Calculated properties

monoclinic O₁₃V₆ (C2, #5) by HSE06 → volume 11.4 Å3/atom; vs observed: O13V6 (Pc): volume 11.54 Å³/atom (95 K, diffraction)
tetragonal Ge₂NbTi₂ (P4/mbm, #127), interstitial B (Bᵢ) by r²SCAN → binding energy of a single interstitial B atom 0.17 eV, change in cell volume induced by one extra boron atom 7.5 Å^3, net cell magnetic moment change ΔM for one added B atom 0.00 μB
orthorhombic Ge₃PdY₃ (Imm2, #44) by r²SCAN → magnetic moment 0.00 Bohr magnetons per atom
tetragonal P₄Pd₂Ra (I4/mmm, #139) by r²SCAN → crystal density 6.55 g/cm3, ΔE vs. competing phases 29 meV atom⁻¹, cohesive energy (E_coh) 4.03 eV/atom, Fermi-level density of states 0.26 per eV per atom